ordered Ga0.25Al0.75N (space group P-43m), nitrogen-site oxygen, substituted fraction x = 1/16 by PBE+D3(BJ) => calculated width of the largest electronic gap close to EF 3.028 eV, calculated electronic gap between occupied and empty levels 0.000 eV [measured: Ga0.25Al0.75N (alloy, wurtzite, P63mc): band gap 5.25 eV (film, 300 K, deep-UV photoluminescence)]